Computed values

tetragonal GdCuAl3 (I4mm) / SevenNet-l3i5 (machine-learned potential) / formation enthalpy -0.5 eV per atom
trigonal CuInO2 (P3m1) / SevenNet-0 (machine-learned potential) / formation enthalpy -0.9 eV per atom
As2Se3 (P21/c) / PET-OMat-S+D3(BJ) (machine-learned potential) / formation enthalpy -0.1 eV per atom; vs measured: formation enthalpy -85.9 kJ/mol (at 298 K, by fluorine combustion calorimetry)
3R-NbS2 / PBE+D3(BJ) / formation enthalpy -1.2 eV per atom; vs measured: NbS2 (phase not stated): formation enthalpy -356 kJ/mol (298.15 K)
1T-TiSe2 (P-3m1), two-dimensional crystal, number of layers: 1 / LDA / formation enthalpy -1.1 eV per atom
monoclinic MgGeO3 (Cm) / PBE+D3(BJ) (remark: doubtful: it includes the strain energy of another functional's geometry) / formation enthalpy -2.0 eV per atom; vs measured: MgGeO3 (phase not stated): formation enthalpy -1208.3 kJ/mol (298 K)
monoclinic Mg9Zn2CdO12 (C2/m) / PBE / formation enthalpy -2.3 eV per atom
Pt3Te5Se (R3) / PBE+D3(BJ) / formation enthalpy -0.4 eV per atom